{"formula": "ScCu2AlO4", "sg": "P-3m1, No. 164", "xc": "LDA", "softest optical mode frequency at q = 0 (negative if unstable) [cm⁻¹]": 59.83, "mean electronic dielectric constant ε_∞": 5.902}
{"formula": "BaZrPI", "sg": "R3m, No. 160", "case": "-0.8% (10-10) biaxial strain", "xc": "GGA-PBEsol", "atomic volume [Å³/atom]": 28.0}
{"formula": "Zr2TiN", "sg": "P63/mmc", "xc": "GGA-PBEsol", "ΔH_f [eV atom⁻¹]": -0.92}
{"formula": "Ga2AlP2As", "sg": "P3m1, No. 156", "xc": "GGA-PBE", "atomic volume [Å³/atom]": 21.8}
{"formula": "tetragonal BaTiO3", "sg": "P4mm", "case": "at 8 GPa", "xc": "GGA-PBEsol", "remark": "doubtful", "softest optical mode frequency at q = 0 (negative if unstable) [cm⁻¹]": 16.94}
{"formula": "Ag2BiO3", "sg": "Pc, No. 7", "observed": "volume 14.99 Å³/atom (diffraction)", "xc": "MACE-MPA-0 (machine-learned potential)", "atomic volume [Å³/atom]": 15.9}
{"formula": "PZT 50/50", "sg": "P4mm, No. 99", "xc": "PW91", "remark": "doubtful: it includes the strain energy of another functional's geometry", "ΔH_f [eV atom⁻¹]": -2.44}
{"formula": "HfTi2VO8", "sg": "Pm, No. 6", "case": "uniaxially strained by +2.4% along [100]", "xc": "GGA-PBEsol", "remark": "doubtful: the gap is so narrow that the bands may be crossed or inverted", "calculated band gap E_g [eV]": 0.10}
{"formula": "yttrium orthoaluminate", "sg": "R-3c, No. 167", "xc": "GGA-PBEsol", "electron effective mass m* [mₑ]": 1.06}
{"formula": "Ag2GaAlS4", "sg": "I-4, No. 82", "case": "+2.4% (001) biaxial strain", "xc": "WC", "atomic volume [Å³/atom]": 21.2}
{"formula": "ordered Sn0.5Ge3.5Pb3", "sg": "C2, No. 5", "xc": "GGA-PBEsol", "mass density [g cm⁻³]": 7.117, "average nearest-neighbor distance [angstrom]": 2.709, "lattice parameter a [angstrom]": 14.09, "lattice constant b [angstrom]": 6.289, "cell length c [angstrom]": 9.951, "β angle of the conventional unit cell [deg]": 98.19}
{"formula": "CSi2", "sg": "P3m1", "xc": "MACE-MPA-0 (machine-learned potential)", "atomic volume [Å³/atom]": 12.6}
{"formula": "zinc-blende ZnS", "sg": "F-43m", "observed": "volume 20.51 Å³/atom (diffraction)", "xc": "GGA-PBE", "atomic volume [Å³/atom]": 20.2}
{"formula": "wurtzite gallium arsenide", "sg": "P6_3mc, No. 186", "observed": "GaAs (F-43m): volume 22.59 Å³/atom (diffraction)", "xc": "r²SCAN", "atomic volume [Å³/atom]": 22.8}
{"formula": "lutetium tantalate", "sg": "P-4m2, No. 115", "xc": "r²SCAN", "ΔH_f [eV atom⁻¹]": -3.33}
{"formula": "Si", "sg": "I-43m", "case": "+3.6% uniaxial strain along [001]", "observed": "unstrained Si (Fd-3m): volume 20.02 Å³/atom (diffraction)", "xc": "LDA", "atomic volume [Å³/atom]": 22.1}
{"formula": "ordered WSe0.5Te1.5", "sg": "Pm, No. 6", "xc": "LDA", "calculated band gap E_g [eV]": 0.00}
{"formula": "LiZr2NiIn", "sg": "Cmmm", "case": "-1% biaxial strain in the (001) plane", "xc": "GGA-PBE", "atomic volume [Å³/atom]": 18.3}
{"formula": "Hg7SeSTe5", "sg": "Cm, No. 8", "case": "+0.75% (001) biaxial strain", "xc": "PET-OMAD-S (machine-learned potential)", "energy difference ΔE with respect to the unstrained lattice [meV/atom]": 0.802, "mean biaxial stress (tension positive) [GPa]": 0.523}
{"formula": "rutile (titanium dioxide)", "case": "-3% (110) biaxial strain", "xc": "PET-MAD-S 1.6 (machine-learned potential)", "energy difference ΔE with respect to the unstrained lattice [meV/atom]": 38.60, "mean biaxial stress (tension positive) [GPa]": -21.40}
{"formula": "ordered InP0.25As0.75", "sg": "I-42m, No. 121", "xc": "PET-OMat-S (machine-learned potential)", "v_L (polycrystal) [km/s]": 4.095, "aggregate shear-wave velocity V_S [km/s]": 2.298, "Debye characteristic temperature from elastic data [K]": 248.4}
{"formula": "cubic CsPbBr3", "sg": "Pm-3m", "xc": "GGA-PBE", "calculated minimum vertical band gap [eV]": 1.523}
{"formula": "FeMnAs", "sg": "P4_2/nmc, No. 137", "case": "constrained to the LiMnAs lattice", "observed": "unstrained FeMnAs (P4/nmm): ordered moment 3.6 μB (for Mn, neutron diffraction)", "xc": "GGA-PBEsol", "mean density of states in a window of roughly ±0.4 eV centred on E_F [states/eV per atom]": 0.866, "spin polarization P close to the Fermi level [%]": -52.41, "highest spin moment of any atom [μ_B]": 3.407}
{"formula": "cubic vacancy-ordered double perovskite rubidium hexaiodostannate", "case": "-1.2% (001) biaxial strain", "xc": "HSE06", "calculated band gap E_g [eV]": 0.82}
{"formula": "ScRe5Sn2C2", "sg": "I4/mmm, No. 139", "xc": "r²SCAN", "mean density of states in a window of roughly ±0.2 eV centred on E_F [states/eV per atom]": 0.774}
{"formula": "LiAgBrI", "sg": "R3m, No. 160", "xc": "MS2", "calculated band gap E_g [eV]": 2.41}
{"formula": "In3GaAsP3", "sg": "Pmm2", "xc": "GGA-PBEsol", "mass density [g cm⁻³]": 4.895, "average nearest-neighbor distance [angstrom]": 2.498, "lattice parameter a [angstrom]": 4.107, "lattice constant b [angstrom]": 4.120, "cell length c [angstrom]": 11.67, "⟨d⟩ from the P site to its 4 NNs [angstrom]": 2.518}
{"formula": "Ti3VO8", "sg": "Immm, No. 71", "case": "+1% uniaxial deformation along [010], cell otherwise fixed", "xc": "GGA-PBE", "remark": "doubtful", "mean density of states in a window of roughly ±0.4 eV centred on E_F [states/eV per atom]": 0.282, "spin polarization P close to the Fermi level [%]": 91.16}
{"formula": "K2SbNbO6", "sg": "Fm-3m, No. 225", "xc": "SevenNet-l3i5 (machine-learned potential)", "bulk modulus B [GPa]": 168}
{"formula": "YPt2Ga2", "sg": "I4/mmm, No. 139", "case": "-1.5% (110) biaxial strain", "xc": "GGA-PBE", "calculated band gap E_g [eV]": 0.00}
{"formula": "SrSeO4", "sg": "F-43m", "observed": "SrSeO4 (P21/c): volume 14.52 Å³/atom (diffraction)", "xc": "SevenNet-0 (machine-learned potential)", "atomic volume [Å³/atom]": 18.1}
{"formula": "ScCu2InO4", "sg": "P2/m", "case": "+0.5% biaxial strain in the (001) plane", "xc": "GGA-PBE", "electron effective mass m* [mₑ]": 0.66}